Mg2LaHg2 in Fmmm, orthorhombic / DFT (PBEsol) / N(E) within ~0.4 eV of EF 0.713 states/eV per atom / Γ-point frequency of the computational cell's topmost phonon branch 266.3 1/cm
stannite-type Cu2ZnGeSe4, (001)-plane biaxial strain: -2% / r2SCAN meta-GGA / strain perpendicular to the (001) plane 2.390 %
CsRb2TlCl4 in P2/m, monoclinic / AK13 / average ε∞ 2.296 / directionally averaged long-wavelength refractive index 1.515
PbCd2Te3 in Imm2 / HSE06 hybrid DFT / theoretical direct band gap 2.149 eV
Zr3MnO in Pm-3m / PBEsol+U / net magnetic moment μ 0.74 μB per atom
TiRuCu2 in P4/mmm, tetragonal / LAK / atomic volume 13.5 Å³/atom
TiNbSiC in P-6m2 / DFT (PBEsol) / E_f -0.78 eV per atom
MgCd3SeTe3 in Amm2, orthorhombic / GW (G₀W₀@PBEsol) / theoretical Eg 1.39 eV
Co4Ni in Immm / HSEsol / net magnetic moment μ 1.73 μB per atom
TiB in Cmcm, orthorhombic / HSEsol+SOC / theoretical Eg 0.00 eV; vs expt.: TiB (Pnma): band gap = 0 eV (a metal, no gap)
L12 ZrRh3 in Pm-3m / LDA (VWN) / N(E) within ~0.2 eV of EF 0.908 states/eV per atom / average Fermi velocity 4.285 10⁵ m/s
Cu2ZnGeS3Te in Cm, monoclinic / DFT (PBEsol) / lowest zone-center optical phonon frequency (negative if imaginary) 67.93 1/cm
In3Ga2As5 in R3m / MGGAC / theoretical direct band gap 0.943 eV
NaLiSe2 in P-6m2, hexagonal / r2SCAN meta-GGA / N(E) within ~0.2 eV of EF 0.117 states/eV per atom
MgCO3 in P321, trigonal, ε_[0001] = -1%, uniaxial / MS0 / atomic volume 9.4 Å³/atom; vs expt.: unstrained MgCO3 (R-3c): volume = 9.31 Å³/atom (297 K, diffraction)
SrHfAu2 in P4/mmm, tetragonal / SevenNet-l3i5 (machine-learned potential) (remark: without LO-TO splitting) / highest optical phonon frequency at Γ 138 1/cm